Simulation summary

We ran HSEsol on Ga4Al2PSb5 (P3m1, no. 156) (+1.5% [1-100] uniaxial strain) and found that its theoretical band gap is 0.29 eV.

When Au4Al5 (P-1) is calculated with LDA, the theoretical band gap is 0.00 eV.

When Ge4SSeTe2 (Fmm2, no. 42) is calculated with LDA, the theoretical band gap is 0.00 eV.

In experiments on unstrained LaF3 (P-3c1), the band gap is 10.0 eV (approximate). When LaF3 (P63/mmc) (+2% uniaxial strain along [0001], other dimensions held) is calculated with QSGW, the theoretical band gap is 12.76 eV.

When Pb7S6Se (R-3, no. 148) is calculated with r²SCAN, the theoretical band gap is 0.70 eV.

We ran r²SCAN on Mg6Rh2Pt (P-3m1, no. 164) (biaxially strained by +2% in the (0001) plane) and found that its theoretical band gap is 0.00 eV.

We ran HSE on Lu2ScO2 (I4/mmm, no. 139) (constrained to the Lu2BiO2 lattice) and found that its theoretical band gap is 0.00 eV.

When Ti4IrNiAl6 (Imm2, no. 44) is calculated with HISS, the theoretical band gap is 0.00 eV.

When Fe4B3 (C2/c, no. 15) is calculated with LDA, the theoretical band gap is 0.00 eV.

When Cu9In2Ge (P4/mmm) (+1% biaxial strain in the (110) plane) is calculated with HSE, the theoretical band gap is 0.00 eV.

As measured, unstrained Mn2V2O7 (beta, monoclinic thortveitite-like, C2/m) has a band gap of 1.75 eV (powder, UV-vis diffuse reflectance). We ran HSE on beta-Mn2V2O7 (biaxially strained by -1.6% in the (001) plane) and found that its theoretical band gap is 2.49 eV.

We ran M06-SX on CrTe5 (Cmcm, no. 63) and found that its theoretical band gap is 0.00 eV.